Calculations on trigonal Al1 Ga3 S1 Se3 (P3m1) ((0001) in-plane biaxial strain of -1.5%) with HSE06+D3 yield a calculated band gap of 2.1 eV. With OFR2, we obtain for LaFeCN (P4/nmm) (at 10 GPa) a volume of 11 Å^3/atom. Calculations on Hf3Mn2Ag (P4/mmm) (at 10 GPa) with r²SCAN yield an average DOS within approximately ±0.2 eV of the Fermi level of 0.589 states/eV per atom. With HLE16, we obtain for rhombohedral K1 Na2 P1 (R3m) (remark: doubtful) an average ε∞ of 4.717 and an orientationally averaged refractive index in the long-wavelength limit of 2.172. With r2SCAN+D3(BJ), we obtain for C12H32N2Se9 (C2) an electron effective mass of 3.76 mₑ. With PET-OMAD-S+D3(BJ) (machine-learned potential), we obtain for Sc6S2Se2Te5 (C2/m) (at 1.5 GPa) a volume of 23 Å^3/atom. With PET-MAD-S 1.6 (machine-learned potential), we obtain for LaMgPS (R-3m) an elastic modulus C44 of 36.84 GPa, a ν (Hill average) of 0.299, a longitudinal wave velocity of the polycrystalline aggregate of 4.908 km s⁻¹, an aggregate shear-wave velocity VS of 2.626 km s⁻¹ and a Debye temperature (elastic) of 299.4 K. Calculations on trigonal ordered Cs1.5Rb1.5Bi (P3m1) ((0001) in-plane biaxial strain of +1.6%) with LAK yield an average DOS within approximately ±0.2 eV of the Fermi level of 0.640 states/eV per atom. Calculations on LiTiIrSn (F-43m) with HSE06 yield a volume of 15 Å^3/atom. With r²SCAN, we obtain for Mn2Ge (P63/mmc) (spins alternating (11-20) planes) an average DOS within approximately ±0.4 eV of the Fermi level of 0.666 states/eV per atom and a maximum site-projected spin moment of 2.800 μB. Calculations on rhombohedral Au1 P1 Sr2 (R3m) (in the unit cell of Ba2AuP) with PET-OMat-S (machine-learned potential) yield an elastic modulus C44 of 1.93 GPa and a ν (Hill average) of 0.304. With PET-MAD-S 1.6+D3(BJ) (machine-learned potential), we obtain for triclinic C4H6Cl10Si4 (P-1) an enthalpy of formation of -0.9 eV/atom. With PET-MAD-S 1.6+D3(BJ) (machine-learned potential), we obtain for SnPt2S3Se3 (P3m1) a lowest Γ-point phonon frequency excluding acoustic modes (imaginary reported as negative) of 26.82 cm^-1. Calculations on monoclinic K2 Se1 Sn1 Te1 (P21/m) with r2SCAN50 (remark: doubtful) yield an optical absorption threshold at 10 per micron of 3.420 eV and a reflectance R at λ = 589 nm of 15.91 %. With rVV10, we obtain for triclinic C10H10Cl2HgN6O2 (P-1) (at 1.5 GPa) a volume of 10 Å^3/atom. Experiment gives C10H10Cl2HgN6O2 (P-1) at ambient pressure a volume of 11.54 Å³/atom (298 K, diffraction). Calculations on monoclinic Br1 Cs1 Fe1 I2 (C2/m) (moments aligned in the same direction) with GGA-PBEsol yield a maximum site-projected spin moment of 3.192 μB. Calculations on trigonal B1 Ga1 P2 (P3m1) with GGA-PBEsol yield a mass density of 3.798 g/cm³, a mean nearest-neighbor separation of 2.095 Å, a lattice parameter a of 3.490 Å, a c lattice constant of 11.81 Å and a mean B-site bond distance (CN = 4) of 2.076 Å. With r²SCAN, we obtain for triclinic As3 Ga3 In1 Sb1 (P1) a bulk modulus K of 62 GPa. Calculations on orthorhombic Ag2 Bi1 Pd3 (Cmmm) with optB88-vdW yield a volume of 18 Å^3/atom. Calculations on trigonal Al2 As1 In1 N2 (P3m1) with PET-OMAD-S (machine-learned potential) yield a lowest Γ-point phonon frequency excluding acoustic modes (imaginary reported as negative) of 86.03 cm^-1. With LDA, we obtain for monoclinic Al2 S4 Te1 (C2/m) (under +3% shear between [010] and [100]) an electron effective mass of 0.38 mₑ. With GGA-PBEsol, we obtain for tetragonal Cr1 Ir6 Ta1 (P4/mmm) a magnetization M of 0.2 μ_B/atom. Calculations on Ni2CuSn (Pmmn) with PET-OMat-S (machine-learned potential) (remark: without LO-TO splitting) yield a top zone-centre optical mode of 242 cm^-1. Calculations on HgBi2O4 (C2/m) with MACE-MPA-0 (machine-learned potential) (remark: without LO-TO splitting) yield a top zone-centre optical mode of 591 cm^-1.